DFT-PBE gives SZn [P3m1] (under biaxial strain of +1.2% in the (0001) plane) a strain normal to the (0001) plane of -0.720 %.

EAM (force field) predicts that Cu$_{3}$Pt [C2/m] has a volume of 11.8 Å³/atom.

PET-OMAD-S (machine-learned potential) predicts that cubic AlLaO$_{3}$ (under 3 GPa) has a volume of 10.7 Å³/atom. In the lab, AlLaO3 (Pm-3m) at ambient pressure shows a volume of 11.11 Å³/atom (diffraction).

revPBE gives rock salt MoN a computed band gap of 0.00 eV. In the lab, MoN (Fm-3m) shows a band gap of 0 eV (B1, a metal, no gap).

PET-OMAD-S (machine-learned potential) gives Ni2GeSi [Pmn21] (+1% uniaxial strain along [100]) an energy relative to the unstrained cell of 0.199 meV/atom and a uniaxial stress, positive in tension of 0.531 GPa.

DFT-PBE gives PdPtTe2 [P-3m1] a volume of 22.2 Å³/atom.

DFT-PBEsol predicts that fluorite-type AuGa$_{2}$ has an elastic constant C44 of 26.97 GPa, a Poisson's ratio (Hill average) of 0.396, a longitudinal speed of sound in a polycrystal of 3.414 km/s, a transverse speed of sound in a polycrystal of 1.417 km/s and an elastic Debye temperature of 179.1 K. Experiment gives it a Debye temperature of 196 K (fluorite).

DFT-PBE predicts that Fe$_{2}$LiO$_{4}$Sc [P4/mmm] (under 6 GPa) has a density of states within about 0.2 eV of the Fermi level of 0.446 states/eV per atom, a spin polarisation near the Fermi level of -58.70 % and a largest spin moment on one atom of 2.457 μB.

RPBE+SOC predicts that Cd$_{3}$SeTe$_{2}$ [P-3m1] has a computed band gap of 0.00 eV.

vdW-DF2 gives F$_{2}$INaO$_{2}$ [Cmcm] (remark: doubtful) a mean electron effective mass of 1.76 m_e.

DFT-PBEsol predicts that HfO$_{6}$Pb$_{2}$Ti [R3m] has a hole mass (harmonic mean over directions) of 0.477 m_e and an energy relative to the P4/mmm structure of -12.44 meV/atom.

DFT-r2SCAN predicts that NbMoN2 [P-6m2] (at 5 GPa) has a change in volume of -1.442 %.

DFT-PBEsol gives AlHfN$_{3}$Ti$_{3}$ [P-6m2] (uniaxial strain ε = -2% along [11-20]) a lattice constant a of 3.023 Å, a lattice constant c of 23.66 Å, a density of 7.022 g/cm³, a mean distance to the nearest neighbour of 2.183 Å, a shortest distance from Hf to its first shell of neighbours of 2.183 Å and a longest distance from Hf to its first shell of neighbours of 2.218 Å.

rev-vdW-DF2 predicts that GeSb$_{4}$SnTe$_{8}$ [R-3m] (under 1.5 GPa) (remark: doubtful: the gap is so narrow that the bands may be crossed or inverted) has a computed band gap of 0.07 eV.

DFT-PBE predicts that PdCo3GeSi3 [R3] (+1% biaxial strain in the (0001) plane) has a lattice constant a of 6.513 Å, a lattice constant c of 8.023 Å, a density of 7.438 g/cm³, a mean distance to the nearest neighbour of 2.363 Å, a shortest distance from Pd to its first shell of neighbours of 2.464 Å and a longest distance from Pd to its first shell of neighbours of 2.871 Å.

r2SCAN+rVV10 gives S$_{6}$Sn$_{2}$Ti [P-3m1] a computed smallest direct gap of 0.781 eV.

DFT-r2SCAN gives MgO$_{10}$Sn$_{4}$Zn [Amm2] a lowest optical phonon at the zone centre (negative if imaginary) of 77.52 cm⁻¹.

DFT-PBEsol gives TaMoS3Se [P3m1] a density of states within about 0.2 eV of the Fermi level of 0.406 states/eV per atom.

DFT-PBE predicts that C$_{6}$PbSi$_{5}$ [P3m1] has a formation energy of 0.17 eV/atom.

DFT-PBE gives Si$_{2}$W [Fm-3m] a density of states within about 0.2 eV of the Fermi level of 0.831 states/eV per atom, a mean Fermi velocity of 4.621 10⁵ m/s and an energy relative to the P6222 structure of 791.4 meV/atom.

DFT-PBEsol predicts that HfO$_{8}$Ti$_{2}$Zr [Cm] (uniaxial strain ε = -2% along [010]) has an energy relative to the unstrained cell of 3.431 meV/atom and a uniaxial stress, positive in tension of -4.099 GPa.

DFT-PBEsol gives α-AlF$_{3}$ [R-3c] (under biaxial strain of +2% in the (0001) plane) a strain normal to the (0001) plane of -0.546 %.

DFT-PBE predicts that Al$_{2}$CoCu [P4/mmm] (under 8 GPa) has a lattice constant a of 2.850 Å, a lattice constant c of 5.851 Å, a density of 6.166 g/cm³, a mean distance to the nearest neighbour of 2.466 Å, a shortest distance from Co to its first shell of neighbours of 2.441 Å and a longest distance from Co to its first shell of neighbours of 2.441 Å.

DFT-HSE06 predicts that ZrCrN2 [P-3m1] (on the lattice of ZrMoN2) has a computed band gap of 0.00 eV.